DFT results

In the lab, Na2Se2 (P63/mmc) shows a formation enthalpy of -193.9 kJ/mol for NaSe (reaction calorimetry in liquid ammonia). r2SCAN meta-GGA gives Na2Se2 (P63/mmc) a ΔE_f of -1.00 eV atom⁻¹.
r2SCAN meta-GGA predicts that Pt₇TmSb₂ (I4/mmm) has a ΔE_f of -0.68 eV atom⁻¹.
r2SCAN meta-GGA predicts that Sn₇Os₃ (Im3̄m) has a ΔE_f of 0.05 eV atom⁻¹.
Experimentally, WMgO4 (P2/c) has a formation enthalpy of -1517 kJ/mol (298 K, Kubaschewski's thermochemical tables). r2SCANh gives wolframite-type WMgO₄ (P2/c) a ΔE_f of -2.64 eV atom⁻¹.
r2SCAN+U gives V₆Mg₂Cu₈BaO₂₆ (Pm) a ΔE_f of -1.94 eV atom⁻¹.
r2SCAN meta-GGA gives HfNb2C2 (Immm) a ΔE_f of -0.74 eV atom⁻¹.
r2SCAN meta-GGA predicts that K3Tl3Bi2 (Cmcm) has a ΔE_f of -0.34 eV atom⁻¹.
r2SCAN+rVV10 gives Tl3TaSe4 (I-43m) a ΔE_f of -0.68 eV atom⁻¹.
r2SCAN meta-GGA gives Ni₃Co₃Mn₄Si₂ (P6̄m2) a ΔE_f of -0.35 eV atom⁻¹.
rev-vdW-DF2 predicts that Y₂TeSe₂ (Pnma) has a ΔE_f of -1.79 eV atom⁻¹.
r2SCAN+U gives Mn₂CuO₅ (C2/c) a ΔE_f of -1.50 eV atom⁻¹.
r2SCAN meta-GGA predicts that TaTi₂Si₂ (P4/mbm) has a ΔE_f of -0.79 eV atom⁻¹.
r2SCAN meta-GGA gives Cu₄Lu₃Si₄ (Immm) a ΔE_f of -0.66 eV atom⁻¹.
r2SCAN+rVV10 predicts that Cu₅Si₂ (Cmcm) has a ΔE_f of 0.04 eV atom⁻¹.
r2SCAN meta-GGA gives SnCdGd (P6̄2m) a ΔE_f of -0.53 eV atom⁻¹.
r2SCAN meta-GGA predicts that Pd₄La₃Ge₄ (Immm) has a ΔE_f of -0.97 eV atom⁻¹.